{"compound": "ErAu₂", "space_group": "No. 139", "method": "r²SCAN", "enthalpy of formation [eV per atom]": -0.97}
{"compound": "MgF₂", "space_group": "No. 61", "method": "r²SCAN", "enthalpy of formation [eV per atom]": -3.76, "measured": "MgF2 (sellaite, P42/mnm): formation enthalpy -1102 kJ/mol (298 K)"}
{"compound": "Bi₄InTe₇", "space_group": "No. 164", "method": "GGA-PBEsol", "enthalpy of formation [eV per atom]": -0.22}
{"compound": "Al₃Se₂S₂", "space_group": "No. 12", "method": "r²SCAN+rVV10", "enthalpy of formation [eV per atom]": -0.92}
{"compound": "K₃AgSn₃Se₈", "space_group": "No. 125", "method": "r²SCAN", "enthalpy of formation [eV per atom]": -0.80}
{"compound": "CaNi₂Ge", "space_group": "No. 194", "method": "r²SCAN", "enthalpy of formation [eV per atom]": -0.45}
{"compound": "ZnS₂O₆F₂", "space_group": "No. 148", "method": "r²SCAN", "enthalpy of formation [eV per atom]": -1.65}
{"compound": "Ta5NbC6", "space_group": "C2/m", "method": "GGA-PBEsol", "enthalpy of formation [eV per atom]": -0.67}
{"compound": "Ca₁₅PbGe₁₆O₄₈", "space_group": "No. 8", "method": "r²SCANh", "enthalpy of formation [eV per atom]": -2.41}
{"compound": "MgPt4Ag", "space_group": "Cmmm", "method": "r²SCAN", "enthalpy of formation [eV per atom]": -0.33}
{"compound": "β-Ba₂TiO₄", "method": "r²SCAN", "enthalpy of formation [eV per atom]": -3.29, "measured": "formation enthalpy -538 kcal/mol (298 K)"}
{"compound": "La2Bi", "space_group": "I4/mmm", "method": "r²SCAN+rVV10", "enthalpy of formation [eV per atom]": -0.93}
{"compound": "Ca₃₂Ti₇RuN₃₂", "space_group": "No. 1", "method": "r²SCANh", "enthalpy of formation [eV per atom]": -1.27}
{"compound": "V₄W₅Mo₂", "space_group": "No. 12", "method": "r²SCAN", "enthalpy of formation [eV per atom]": -0.10}
{"compound": "Sr₂₃ZnNi₂₄O₇₂", "space_group": "No. 8", "method": "r²SCAN+U", "enthalpy of formation [eV per atom]": -1.82}
{"compound": "Zr₅OsIr₂", "space_group": "No. 38", "method": "r²SCAN", "enthalpy of formation [eV per atom]": -0.68}
{"compound": "YAgPb", "space_group": "No. 189", "method": "r²SCAN", "enthalpy of formation [eV per atom]": -0.50}
{"compound": "CsPrZnTe3", "space_group": "Cmcm", "method": "r²SCAN", "enthalpy of formation [eV per atom]": -1.32}
{"compound": "TbCoGe", "space_group": "Pnma", "method": "r²SCAN", "enthalpy of formation [eV per atom]": -0.64}
{"compound": "YBi₂Cu₂O₄Se₂", "space_group": "No. 139", "method": "r²SCAN+rVV10", "enthalpy of formation [eV per atom]": -1.58}
{"compound": "Al₆C₃N₂", "space_group": "No. 166", "method": "r²SCAN", "enthalpy of formation [eV per atom]": -0.53}
{"compound": "Ca₂CuGa₃", "space_group": "No. 8", "method": "r²SCAN", "enthalpy of formation [eV per atom]": -0.50}
{"compound": "Pb7HfSn8Te16", "space_group": "P1", "method": "r²SCANh", "enthalpy of formation [eV per atom]": -0.35}
{"compound": "BiInS₃", "space_group": "No. 62", "method": "r²SCAN+rVV10", "enthalpy of formation [eV per atom]": -0.58}
{"compound": "Cu2ZnSiTe4", "space_group": "I-4", "method": "HSE06+D3", "enthalpy of formation [eV per atom]": -0.23}
{"compound": "Fe3Ni2", "space_group": "I4/mmm", "method": "r²SCAN", "enthalpy of formation [eV per atom]": -0.07}
{"compound": "Ti₆GaC₄", "space_group": "No. 63", "method": "r²SCAN", "enthalpy of formation [eV per atom]": -0.90}
{"compound": "Li₂VO₃", "space_group": "No. 12", "method": "r²SCAN", "enthalpy of formation [eV per atom]": -2.52}
{"compound": "Hf2Ge", "space_group": "I4/mcm", "method": "r²SCAN", "enthalpy of formation [eV per atom]": -0.73}
{"compound": "LiCaN", "space_group": "Pnma", "method": "r²SCAN+rVV10", "enthalpy of formation [eV per atom]": -0.81, "measured": "formation enthalpy -217 kJ/mol (powder, high-temperature oxide melt drop solution calorimetry)"}
{"compound": "Ta11NiSi24", "space_group": "C2", "method": "r²SCAN", "enthalpy of formation [eV per atom]": -0.39}
{"compound": "FeNi₂", "space_group": "No. 71", "method": "r²SCAN", "enthalpy of formation [eV per atom]": -0.09}